Calculated properties

Task: estimate the LC-ωPBE result for Cs₂Hg₆S₇ (P4₂nm) (lattice parameters and atomic positions from r2SCAN+rVV10).
Answer: computed bandgap 6.15 eV
In the lab, it shows a band gap of 1.61 eV.

Q: What does HSEsol give for AlCl₃ (aluminum chloride) (C2/m)?
A: The computed bandgap is 6.88 eV.

Task: estimate the rev-vdW-DF2 result for PrScO₃ (praseodymium scandate) (Pnma).
Answer: atomic volume 13.1 A^3/atom
When it is measured, the volume is 13.01 Å³/atom (298 K, diffraction).

Q: What does LAK give for layered perovskite distrontium ruthenate?
A: The unit-cell parameter a is 3.932 angstrom and the unit-cell parameter c is 12.829 angstrom.
In the lab, Sr2RuO4 (I4/mmm) shows a = 3.864, c = 12.716 Å (diffraction).

Q: What does optB86b-vdW give for B1 yttrium monosulfide?
A: The unit-cell parameter a is 5.497 angstrom.
When it is measured, a = 5.487 Å (diffraction).

Q: What does DFT-r2SCAN give for layered LiVO2 (R-3m)?
A: The V spin moment is 1.41 Bohr magnetons.

Q: What does LAK give for rock-salt KBr (Fm-3m)?
A: The unit-cell parameter a is 6.546 angstrom.
As measured, it has a = 6.6 Å (NaCl type, 298 K).

Task: estimate the r2SCAN+D4 result for ordered chalcopyrite zinc tin phosphide.
Answer: shear modulus of a randomly oriented polycrystal 44.1 GPa, Young's modulus of a randomly oriented polycrystal 111 GPa, Poisson's ratio (polycrystalline average) 0.256, C11 114 GPa, C12 56.0 GPa and C13 56.3 GPa

Task: estimate the PBE0 result for KPb₂Cl₅ (potassium lead chloride) (P2₁/c) (lattice parameters and atomic positions from r2SCAN+rVV10) (remark: it relaxed far from the starting structure).
Answer: computed bandgap 5.29 eV
In the lab, it shows a band gap of 4.79 eV (monoclinic).

Q: What does DFT-PBE give for VAu₂ (Cmcm)?
A: The formation energy from the elements is -0.04 eV per atom.

Task: estimate the vdW-DF-cx result for T′-neodymium cuprate (remark: 4f moments left out).
Answer: Cu spin moment 0.00 Bohr magnetons
As measured, Nd2CuO4 (I4/mmm) has an ordered moment of 0.46 μB (for Cu, neutron scattering).

Q: What does DFT-PBE give for rock-salt lithium chloride (Fm3̄m)?
A: The unit-cell parameter a is 5.154 angstrom.
In the lab, LiCl (Fm-3m) shows a = 5.13 Å (rock-salt (B1), 298 K).

Q: What does MS2 give for TiCl4 (P21/c)?
A: The unit-cell parameter a is 10.187 angstrom, the length of lattice vector b is 6.817 angstrom, the unit-cell parameter c is 10.212 angstrom and the β is 102.33 deg.

Q: What does revPBE+D3 give for zinc-blende CdS (F-43m)?
A: The shear modulus of a randomly oriented polycrystal is 13.9 GPa, the Young's modulus of a randomly oriented polycrystal is 38.7 GPa, the Poisson's ratio (polycrystalline average) is 0.391, the C11 is 68.2 GPa, the C12 is 54.3 GPa and the C13 is 54.3 GPa.
In the lab, CdS (P63mc) shows a Young's modulus of 42 GPa and a Poisson's ratio of 0.38. In the lab, CdS (hexagonal, P63mc) shows a shear modulus of 15 GPa (293 K, polycrystal average from single-crystal data).

Task: estimate the BLYP result for hcp holmium (P6₃/mmc) (remark: 4f moments left out).
Answer: Ho spin moment 0.00 Bohr magnetons
In the lab, it shows an ordered moment of 9.5 μB (hexagonal, for Ho, neutron diffraction).

Task: estimate the vdW-DF-cx result for bixbyite lutetium oxide.
Answer: shear modulus of a randomly oriented polycrystal 70.4 GPa, Young's modulus of a randomly oriented polycrystal 185 GPa, Poisson's ratio (polycrystalline average) 0.312, C11 242 GPa, C12 124 GPa and C13 124 GPa
As measured, Lu2O3 (Ia-3) has a shear modulus of 69.31 GPa (Mn2O3 type, polycrystal, 293 K, 96% dense, resonance), a Young's modulus of 178 GPa (ceramic) and a Poisson's ratio of 0.3 (ceramic).

Q: What does PBE0 give for zinc-blende CdTe (F-43m)?
A: The unit-cell parameter a is 6.566 angstrom.
When it is measured, a = 6.483 Å (zinc blende).

Task: estimate the HSEsol result for monazite-type samarium phosphate (remark: of the electrons alone, at long wavelengths).
Answer: optical refractive index 1.79 and linear birefringence 0.0626

Task: estimate the PBE0 result for inverse spinel cobalt gallate (Imma).
Answer: static relative permittivity 10.4
In experiments on CoGa2O4 (spinel, Fd-3m), the static permittivity is 9.2 (single crystal, 0.2-9.2 GHz).

Q: What does DFT (LDA) give for KB6 (Pm-3m)?
A: The atomic volume is 10.3 A^3/atom.

Task: estimate the optB88-vdW result for α-copper indium diselenide.
Answer: formation energy from the elements -0.43 eV per atom
In experiments on it, the formation enthalpy is -200 kJ/mol.

Q: What does HISS give for melilite-type strontium magnesium disilicate (at the r2SCAN geometry)?
A: The computed bandgap is 7.25 eV.
In experiments on it, the optical gap is 7.0 eV (roughly, between 10 K and room temperature, from the excitation spectra of Eu²⁺).

Q: What does DFT-HSE06 give for Na₆Si₃OS₈ (P2₁/c) (at the r2SCAN geometry)?
A: The computed bandgap is 4.60 eV.
When Na6Si3OS8 (monoclinic) is measured, the band gap is 3.57 eV.

Task: estimate the DFT-HSE06 result for defect chalcopyrite zinc gallium selenide (at the r2SCAN geometry).
Answer: computed bandgap 2.52 eV
Experiment gives it a band gap of 2.2 eV (defect chalcopyrite, 298 K, approximate).